First-principles data

TaSbO5 (space group Pm) by GGA-PBEsol → electron effective mass 0.48 m_0
Mo₂Se₃Te (space group #44), -1.5% isotropic strain within the (010) plane by rev-vdW-DF2 (remark: doubtful) → electron effective mass 0.50 m_0
NbVO₅ (space group #8), pressure: 8 GPa by GGA-PBE → electron effective mass 1.24 m_0
MnZrO3 (space group R3c) by GGA-PBE (remark: doubtful) → electron effective mass 2.03 m_0
Mo₄SeTe₇ (space group #6) by GLLB-SC → electron effective mass 0.82 m_0
Ga₃AlO₆ (space group #8) by PBE+D3 → electron effective mass 0.27 m_0
ZrPtS₄ (space group #12), +0.8% uniaxial strain parallel to [001] by SCAN → electron effective mass 0.41 m_0
zinc blende CdSe (space group #216), +2% isotropic strain within the (001) plane by r2SCAN+rVV10 → electron effective mass 0.09 m_0 [measured: CdSe (F-43m): electron mass 0.119 m_e (film, doped, 10.5 nm, 4.2 K, cyclotron resonance)]
SnPtS₄ (space group #12), +1.5% uniaxial strain parallel to [001] by PBE+D3(BJ) → electron effective mass 0.57 m_0
Cu₃Ga₂AlO₆ (space group #12) by mBJ → electron effective mass 0.59 m_0
cubic perovskite PbSnO₃ by GGA-PBE → electron effective mass 0.25 m_0
GaAlN₂ (space group #156), +1.6% isotropic strain within the (0001) plane by GGA-PBEsol → electron effective mass 0.24 m_0